## GaAl2AsSb2 (11-20) (P3m1), 8.6 Å thick film
PBEsol results
ionization potential: 4.8 eV

## GeSi2O6 (C2/c)
rigid-ion Morse (force field) results
volume: 11 Å³ per atom

## PbTi3 (0001) (P6_3/mmc), 9.4 Å thick film
rSCAN results
computed band gap: 0.0 eV

## YInN2 (001) (I4_1/amd), 7.0 Å thick film
LAK results
remark: doubtful: it includes the strain energy of another functional's geometry
surface energy: 1.0 J/m²

## FeB-type TiSi (001) (Pnma), 10.0 Å thick film
PBE results
mean distance to the nearest neighbour: 2.471 Å
distance between the film's outermost nuclei: 9.213 Å
shortest distance between two atoms: 2.385 Å

## MoCr2Si6 (001) (C222), 19.3 Å thick film
LDA results
remark: doubtful
work function: 4.5 eV

## TaMoCN (11-20) (P3m1), 5.8 Å thick film
PET-OMat-S (machine-learned potential) results
surface energy: 2.0 J/m²

## TaNbC2 (11-20) (P-6m2), 6.1 Å thick film
MACE-MPA-0 (machine-learned potential) results
surface energy: 2.2 J/m²

## Cd2Zn2S3Te (P3m1)
r2SCAN results
lattice constant a: 4.077 Å
lattice constant c: 13.66 Å

## Ta2BP (R-3m)
r2SCAN results
density of states within about 0.4 eV of the Fermi level: 0.355 states/eV per atom

## Au, (111)-oriented slab, thickness of about 7 Å, with substitution of the outermost Au by Cu
r2SCAN results
density of states within about 0.2 eV of the Fermi level: 0.327 states/eV per atom

## orthorhombic BaCl2 (Pnma)
r²SCAN+rVV10 results
volume: 29 Å³ per atom
lab value: volume 29.24 Å³/atom (diffraction)

## SrCd2P2, (0001)-oriented slab, ~15 Å thick, indexed on the ordered crystal's axes, outermost Cd replaced by Zn
HSE06@PBE results
computed band gap: 1.2 eV

## GaAlO3 (R32), neutral point defect V_Al, cell size N_atoms = 40
revPBE+D3 results
net spin moment of the cell: 3 μB
largest spin moment on one atom: 0.243 μB

## Zr4PtPd3SiGe3 (Pm)
PBE results
volume: 17 Å³ per atom

## Ti2CuAl (Pmmm), neutral Cu vacancy, 32-atom cell
PBEsol results
mean outward shift of the defect site's first shell of neighbours: 0.026 Å
largest shift of a host atom: 0.125 Å